Calculated properties

## SrScSb (space group P4/nmm, tetragonal)
vdW-DF-cx results
volume per atom: 29.3 Å³ per atom

## NbTi5C6 (space group P-3m1), +1.5% uniaxial strain along [0001]
DFT-HSE06 results
volume per atom: 10.3 Å³ per atom

## Co₂Pt₃Cu (space group P4/mmm, tetragonal)
EAM (force field) results
volume per atom: 12.9 Å³ per atom

## ordered Mg₀.₂Zn₀.₈Se (space group I4̄m2, tetragonal)
r2SCAN+D4 results
volume per atom: 23.2 Å³ per atom

## ordered Cs₀.₅K₁.₅S (space group P4̄m2, tetragonal)
DFT-r2SCAN results
volume per atom: 37.0 Å³ per atom

## InAl₃N₃P (space group Amm2, orthorhombic)
DFT-HSE06 results
volume per atom: 13.7 Å³ per atom

## KSi (space group P3m1, trigonal)
r2SCAN+D3(BJ) results
volume per atom: 33.4 Å³ per atom
expt.: KSi (P-43n): volume = 31.40 Å³/atom (293 K, diffraction)

## fluorite-type SrBr₂
PET-OMAD-S+D3(BJ) (machine-learned potential) results
volume per atom: 31.2 Å³ per atom
expt.: SrBr2 (P4/n): volume = 32.22 Å³/atom (diffraction)

## AcRhH6 (space group R-3m)
PET-OMat-S (machine-learned potential) results
volume per atom: 10.0 Å³ per atom

## ordered Zr₀.₅Ti₀.₅ZnCuIn (space group P4̄m2, tetragonal)
DFT-HSE06 results
volume per atom: 16.6 Å³ per atom

## GeSb2Se4 (space group R-3m), at 1 GPa
r2SCAN+rVV10 results
volume per atom: 25.1 Å³ per atom

## Ba₂SrCu₃O₆ (space group C2/m, monoclinic)
DFT-r2SCAN results
volume per atom: 14.5 Å³ per atom